Calculated properties

Crystal & Symmetry & Theory & Volume [Å³/atom] & lab value \\
\hline
Ba1 Ge1 & Cmcm, no. 63 & DFT (PBE) & 34 & volume = 32.45 Å³/atom (diffraction) \\